C20H14N2 (P-1), at 1 GPa
functional: r²SCAN+D3(BJ)-ATM
volume: 8 Å3/atom
measured: C20H14N2 (P-1) at ambient pressure: volume = 9.23 Å³/atom (293 K, diffraction)

RbCuGe2 (P42/mmc)
functional: PBEsol
remark: doubtful: two programs disagree under PBEsol
volume: 40 Å3/atom

Au5Ta (P4/mmm), -1.5% uniaxial strain along [100]
functional: r2SCAN
volume: 17 Å3/atom

Hf4O4TeS3 (I4mm)
functional: rev-vdW-DF2
volume: 16 Å3/atom

BiBaCs (P4/nmm), at 3 GPa
functional: SevenNet-l3i5 (machine-learned potential)
volume: 46 Å3/atom

Au6InSb (Pmm2), -3% uniaxial strain along [100]
functional: r2SCAN
volume: 19 Å3/atom

HfSc2MgN4 (P2/m)
functional: PET-MAD-S 1.6 (machine-learned potential)
volume: 11 Å3/atom

Th4N2Bi2SO (C222)
functional: HSE06
volume: 23 Å3/atom